Task: estimate the PBEsol result for monoclinic ordered InCl0.6I0.4 in C2/m, #12 (remark: doubtful).
Answer: mean electronic relative permittivity 7.532 and long-wavelength refractive index (mean over directions) 2.744

Q: What does PBEsol give for monoclinic PbGe3O8 in P2, #3 (remark: doubtful)?
A: The mean electronic relative permittivity is 6.007 and the long-wavelength refractive index (mean over directions) is 2.451.

Task: estimate the PBEsol result for triclinic Na2Li4W3O12 in P-1, #2.
Answer: mean electronic relative permittivity 2.628 and long-wavelength refractive index (mean over directions) 1.621

Task: estimate the PBEsol result for rhombohedral ordered K0.5Li0.5TaO3 in R3, #146.
Answer: mean electronic relative permittivity 5.077, long-wavelength refractive index (mean over directions) 2.253 and birefringence (extraordinary less ordinary index) -0.032

Task: estimate the LDA result for cubic ordered Li2Te0.25S0.75 in Pm-3m, #221.
Answer: mean electronic relative permittivity 4.299, long-wavelength refractive index (mean over directions) 2.074 and birefringence (extraordinary less ordinary index) 0.000

Task: estimate the PBEsol result for zincblende aluminum monophosphide.
Answer: mean electronic relative permittivity 8.320, long-wavelength refractive index (mean over directions) 2.884 and birefringence (extraordinary less ordinary index) 0.000
In experiments on it, the electronic permittivity is 7.54 and the refractive index is 3.027.

Q: What does r2SCAN give for monoclinic ordered Sr0.5Ca0.5UO4 in P2/m, #10?
A: The mean electronic relative permittivity is 5.651 and the long-wavelength refractive index (mean over directions) is 2.377.

Q: What does PBEsol give for trigonal Mg2BeCd3Te6 in P3m1, #156 (remark: doubtful)?
A: The mean electronic relative permittivity is 7.452 and the long-wavelength refractive index (mean over directions) is 2.730.